Calculated properties

Compound & Symmetry & Method & Remark & Volume [Å³ per atom] & measured \\
\hline
Ti₅InBi₂ & I4/mcm, #140 & SevenNet-0 (machine-learned potential) & - & 19.8 & - \\
SnPb5SeTe2S3 & Pm & DFT (PBEsol) & - & 29.3 & - \\
Rb3KZnP2 & R3m & DFT (PBEsol) & - & 36.2 & - \\
SrCa₃Rh₂Ag₂N₂ & Fmmm, #69 & hybrid DFT (HSE06) & - & 20.2 & - \\
CaAu₂In & P6₃/mmc, #194 & SevenNet-l3i5 (machine-learned potential) & - & 23.1 & - \\
Mg₆Si₃Ge & Amm2, #38 & DFT (PBEsol) & - & 19.1 & - \\
HfSnZnN & Cmcm, #63 & DFT (r2SCAN) & - & 18.7 & - \\
Au₂MgGeS₃Se & Cm, #8 & PET-MAD-S 1.6 (machine-learned potential) & - & 22.7 & - \\
Hf3TiP4 & P3m1 & DFT (r2SCAN) & - & 17.4 & - \\
cubic Laves phase NbCr₂ & - & hybrid DFT (HSE06) & - & 13.5 & volume 14.13 Å³/atom (diffraction) \\
La2Ir2Al3 & C2/m & DFT (r2SCAN) & - & 21.0 & - \\
Cu₄MnHgGe₂Te₈ & Amm2, #38 & SevenNet-0 (machine-learned potential) & - & 28.9 & - \\
ringwoodite (magnesium orthosilicate) & - & DFT (r2SCAN) & - & 9.3 & volume 9.36 Å³/atom (diffraction) \\
silicon monoselenide (SiSe) & Cmc2₁, #36 & HSE06+D3 & doubtful & 25.2 & - \\
Sc₆Cd₅Si & Cmmm, #65 & DFT (r2SCAN) & - & 21.0 & - \\
Mg4PdBi & C2/c & DFT (PBEsol) & - & 22.4 & - \\